DFT results

compound, symmetry, case, method, remark, result, lab value
zinc-blende GaP, F-43m, "(110) surface, 15.4 Å film", PBE, -, electron affinity χ 4.13 eV, "electron affinity 3.74 eV ((110) face, photoemission ionisation energy less the band gap)"
(11-20) Hf2N2S surface, "P6_3/mmc, hexagonal", film 3.6 angstroms in thickness, revPBE, doubtful: it includes the strain energy of another functional's geometry, surface energy σ 1.24 J/m², -
Ga2Th, "P6/mmm, hexagonal", -, r2SCAN+SOC, doubtful, mean density of states in a window of roughly ±0.4 eV centred on E_F 0.252 states/eV per atom, -
ilmenite lithium niobate, -, "nitrogen substitutional on oxygen (NO), on 1 of 24 sublattice sites", SevenNet-0 (machine-learned potential), -, substitutional energy 4.81 eV, -
C3Si5, "P-43m, cubic", -, PBE, -, E_form 0.17 eV atom⁻¹, -
BiSb3Se3Te3, Cm, "sheet, 1 layer", PBE0@PBE, -, calculated E_g 1.56 eV, -
hexagonal Mn3Sn, "P6_3/mmc, hexagonal", "gallium substitutional on tin (GaSn), on 1 of 6 sublattice sites", revTPSS, -, mean density of states in a window of roughly ±0.4 eV centred on E_F 0.922 states/eV per atom; spin polarization near the Fermi level -40.97 %; total spin magnetic moment of the cell 60.98 μB; largest on-site spin moment 3.331 μB, -
AgBiCl4, -, sheet, PBE, -, calculated E_g 1.69 eV, -